DFT results

| Formula | Space group | System | Method | Atomic volume [Å³ per atom] | experiment |
|---|---|---|---|---|---|
| Zr2Ir3In2 | R-3m | - | r2SCAN+SOC | 19.1 | - |
| ZnCdSSe | Cm | external pressure of 1.5 GPa | r²SCAN | 23.5 | - |
| LaYSbSe | P2/m | - | r²SCAN | 29.5 | - |
| barium palladium oxide Ba₂PdO₃ | Immm | - | r²SCAN | 17.5 | volume = 17.39 Å³/atom (diffraction) |
| titanium indium nitride Ti₂In₂N | R3̄m | - | r²SCAN | 16.5 | - |
| Bi₂O₂Se | I4/mmm | biaxial ε∥ = +1%, (100) plane | HISS | 18.4 | unstrained Bi2O2Se (I4/mmm): volume = 18.49 Å³/atom (diffraction) |
| Mg2Sn3S5 | R-3m | - | rev-vdW-DF2 | 22.7 | - |
| Sr3Ca3Co2CuAl3 | Cm | - | SevenNet-0 (machine-learned potential) | 30.1 | - |
| AgCuZnGeTe4 | I-4 | -1.5% biaxial strain in the (001) plane | MACE-MPA-0 (machine-learned potential) | 29.7 | - |
| barium zirconium oxide BaZrO₃ | I4/mcm | biaxial ε∥ = -1.5%, (001) plane | PET-OMat-S+D3(BJ) (machine-learned potential) | 14.6 | unstrained BaZrO3 (Pm-3m): volume = 14.73 Å³/atom (diffraction) |
| KRhS2 | P-3m1 | - | revM06 | 20.2 | - |
| rubidium lithium tin chloride RbLiSnCl₆ | P312 | biaxial ε∥ = -0.8%, (0001) plane | PET-OMat-S+D3(BJ) (machine-learned potential) | 29.1 | - |
| lead niobium oxide PbNb₂O₆ | C2/m | - | SOGGA | 14.6 | PbNb2O6 (R3m): volume = 13.62 Å³/atom (diffraction) |
| In₃PSb₂ | Imm2 | - | r²SCAN | 31.7 | - |
| MgCd3O4 | P-43m | +1.5% uniaxial strain along [110] | r²SCAN | 15.1 | - |
| Be₂Zn₂S₃Se | Pm | - | AM05 | 17.4 | - |